Formula, Space group, System, Method, Remark, Result, measured
chromium(III) vanadate-III, -, "Mo_V center, with 25% molybdenum", GGA-PBE, -, lattice constant a 5.638 Å; lattice constant b 8.419 Å; lattice constant c 6.139 Å; mean distance from the doped site to its 4 nearest neighbours 1.799 Å; change in volume per atom 2.305 %, -
ε-dititanium nitride, -, "neutral V_N center, 24-atom host supercell", GGA-PBEsol, -, density of states within about 0.4 eV of the Fermi level 0.615 states/eV per atom, -
dicalcium cuprate, Immm, -, optB88-vdW, -, density of states within about 0.2 eV of the Fermi level 0.124 states/eV per atom, -
In2GaAl3N6, P3m1, "Se_N center (site 6 of 6), 1-in-18 replacement", vdW-DF-cx, -, calculated widest gap near the Fermi level 0.918 eV; calculated gap between filled and empty levels 0.000 eV, -
Ti3SnS8, -, "Nb_Ti center in a sheet, 1-in-9 replacement", GGA-PBE, doubtful, substitution energy 0.8 eV, -
Pt, Fm-3m, -, GGA-PBEsol, -, density of states within about 0.2 eV of the Fermi level 1.787 states/eV per atom; mean Fermi velocity 4.305 10⁵ m/s, -
TiMoSe2Te2, P-6m2, "Br_Se center, 1 in every 8, with -0.8% equibiaxial strain parallel to (0001) in the ordered crystal's frame", PET-MAD-S 1.6 (machine-learned potential), doubtful: it includes the strain energy of another functional's geometry, substitution energy 0.8 eV, -
FeCo3, Pmmm, "(110) surface, 6.0 Å film", GGA-PBEsol, -, density of states within about 0.2 eV of the Fermi level 0.927 states/eV per atom; spin polarisation near the Fermi level -67.08 %; largest spin moment on one atom 2.682 μB, -
rutile vanadium(IV) oxide, P42/mnm, "neutral N_i center, 24-atom host supercell", GGA-PBEsol, -, largest shift of a host atom 0.734 Å, -
ZrTiN2O, Cc, "(010) slab, d_slab = 10.8 Å", GGA-PBEsol, -, electron affinity 4.3 eV, -
fluorite-type Al2Cu, -, "(110) slab, d_slab = 8.2 Å", r²SCAN, -, density of states within about 0.2 eV of the Fermi level 0.452 states/eV per atom, -
NiCuAl2, P4/mmm, "Pt_Cu center, 1-in-8 replacement", GGA-PBE, -, density of states within about 0.4 eV of the Fermi level 0.263 states/eV per atom, -
WHfSe4, Cm, -, r2SCAN+rVV10, doubtful: it includes the strain energy of another functional's geometry, formation energy -0.9 eV/atom, -
ordered Al0.625In0.375P0.5As0.25Sb0.25, Cm, -, r²SCAN, doubtful: it includes the strain energy of another functional's geometry, energy of mixing from In4P2AsSb and Al4P2AsSb in the Pm structure 13.52 meV/atom, -
MoNbS2Se2, P-6m2, -, GFN1-xTB (tight binding), -, density of states within about 0.4 eV of the Fermi level 0.534 states/eV per atom, -
Si2N2O, Cmc21, "(010) surface, 8.3 Å film", GGA-PBE, -, mean distance to the nearest neighbour 1.663 Å; distance between the film's outermost nuclei 7.018 Å; shortest distance between two atoms 1.619 Å, -
BiSbSe2Te, R3m, -, SevenNet-0+D3(BJ) (machine-learned potential), -, bulk modulus 45 GPa, "BiSbSe2Te (alloy, R-3m): bulk modulus 46.5 GPa (high-pressure X-ray diffraction)"
tetragonal Zn2Mg6BN, P4/mmm, "neutral boron on the zinc site, 40-atom cell, from the pure elements", GGA-PBEsol, doubtful: it includes the strain energy of another functional's geometry, formation energy 2.0 eV, -
SnC3Si8, Cm, -, GGA-PBE, -, formation energy 0.2 eV/atom, -
CsRbSnI6, F-43m, -, PET-OMAD-S (machine-learned potential), -, bulk modulus 12 GPa, -
ordered W0.25Mo0.75Se0.25Te1.75, P3m1, -, LDA, -, calculated widest gap near the Fermi level 0.373 eV; calculated gap between filled and empty levels 0.373 eV, -
rock-salt PbSe, Fm-3m, "(001) surface, 15.3 Å film", WC, -, calculated smallest direct gap 0.580 eV, "bulk PbSe (rocksalt, Fm-3m): smallest direct gap 0.29 eV (300 K, direct)"
B1 silver monochloride, -, "(001) slab, d_slab = 16.9 Å", HSE06@PBE, -, calculated band gap 2.5 eV, bulk AgCl (Fm-3m): band gap 3.0 eV
thortveitite-type cadmium pyrovanadate, -, "N_O center (site 1 of 3), 1-in-21 replacement", GGA-PBE, -, lattice constant a 7.089 Å; lattice constant b 9.232 Å; lattice constant c 5.083 Å; mean distance from the doped site to its 2 nearest neighbours 1.804 Å; change in volume per atom 0.323 %, -